Simulation summary

AlB2-type Ga₂Ba by PET-OMAD-S (machine-learned potential) => V/N 28.0 A^3/atom
MnNiCu2 (I-4m2) by MS-B86bl => magnetic moment 1.08 μB per atom
Gd₂O₃ (gadolinium oxide), thin film exposing the (11-20) face, around 7 angstroms thick, outermost gadolinium swapped out for scandium by HISS => largest local spin magnetic moment μ_spin 6.890 μB
Co₂CaB₂N(100) (I4/mmm, No. 139), 5.1 Å slab by DFT (r2SCAN) => work function Φ 3.88 eV
TiS₂ (titanium disulfide), 2D sheet by TASK => E_vac − E_CBM 5.56 eV
Pd₂LaMgGe₂, thin film exposing the (10-10) face, thickness ≈ 8 Å, indices referred to the ordered cell, Ag substituted for the outermost Pd by PBEsol+DMFT => calculated bandgap 0.00 eV
ScNaCs₂H₆(110) (Fm-3m, No. 225), 9.4 Å slab by HLE17 => E_vac − E_CBM 2.98 eV
W₂TiZrSi₈ (C222, No. 21), neutral vacancy on the Si sublattice (next to 9 Si, 1 Ti, 2 W and 2 Zr), 24 atoms per supercell by DFT (r2SCAN) => mean outward displacement of first-shell atoms from the defect site -0.021 Å, greatest distance moved by any host atom 0.101 Å
Ga₆Fe₆Hf (Immm, No. 71), neutral vacancy on the Fe sublattice (site 2 of 2), 26 atoms per supercell by DFT (PBEsol) => density of states N(E) averaged over approximately EF ± 0.4 eV 0.638 states/eV per atom, spin polarization ratio near the Fermi energy -18.81 %, cell spin magnetic moment 18.29 μB, largest local spin magnetic moment μ_spin 1.911 μB
HgMgS₂(010) (Pna2₁, No. 33), 8.1 Å slab by DFT (r2SCAN) => E_vac − E_CBM 4.06 eV
CaGeSeO₆(11-20) (P312, No. 149), 9.8 Å slab by rVV10 (remark: doubtful: it includes the strain energy of another functional's geometry) => surface energy 1.14 J m-2
Cd₄Mg₂Se₃Te₃ (Cm, No. 8), substitutional In on the Mg site (next to 3 Se and 1 Te), on 1 of 6 sublattice sites by mBEEF (remark: doubtful: it includes the strain energy of another functional's geometry) => substitution energy 2.20 eV
LiNbO3-type MgTiO3 (R3c) by PBEsol0 => calculated largest energy gap near the Fermi level 5.873 eV, calculated E_gap (HOMO-LUMO) 5.873 eV [lab value: MgTiO3 (R-3): band gap = 3.7 eV (298 K)]
V₂RuBaO₈ (P-3m1, No. 164) by hybrid DFT (HSE06) => magnetic moment 0.17 μB per atom
BaSiP₂O₈ (C2/m, No. 12), substitutional Mo on the Si site, on 1 of 4 sublattice sites by optB88-vdW+U => cell spin magnetic moment 2 μB, largest local spin magnetic moment μ_spin 1.778 μB
SnZnCa (F-43m, No. 216), neutral vacancy on the Sn sublattice, 24 atoms per supercell by DFT-LDA => density of states N(E) averaged over approximately EF ± 0.4 eV 0.233 states/eV per atom
Zn₂LaAs₂, thin film exposing the (10-11) face, thickness ≈ 10 Å, indices referred to the ordered cell, Ga substituted for the outermost Zn by HLE17 => work function Φ 4.18 eV
CeKSiS₄ (P2₁, No. 4) by hybrid DFT (HSE06) (remark: doubtful) => calculated largest energy gap near the Fermi level 3.186 eV [lab value: band gap = 2.68 eV (powder, diffuse reflectance)]
PtCaP(11-20) (P-6m2, No. 187), 10.0 Å slab by vdW-DF => work function Φ 3.74 eV
FeB-type TiSi (Pnma), Ag substituting for Si, 1 in 16 by DFT (PBEsol) => density of states N(E) averaged over approximately EF ± 0.4 eV 0.503 states/eV per atom
BiSeI (bismuth selenoiodide) (P2₁/m, No. 11), 2D sheet, 2L by TASK => E_vac − E_CBM 3.96 eV [lab value: BiSeI (Pnma): electron affinity = 4.1 eV (film, UPS ionisation energy minus the measured optical gap)]
ZnNi₂Co(10-10) (R-3m, No. 166), 3.6 Å slab by hybrid DFT (HSE06) => calculated bandgap 0.00 eV
MoHf₂Si₂ (P4/mbm, No. 127) by PET-MAD-S 1.6 (machine-learned potential) => V/N 16.5 A^3/atom
Cs₄Cu₂SbBi (Amm2, No. 38) by hybrid DFT (HSE06) => calculated largest energy gap near the Fermi level 1.574 eV, calculated E_gap (HOMO-LUMO) 1.574 eV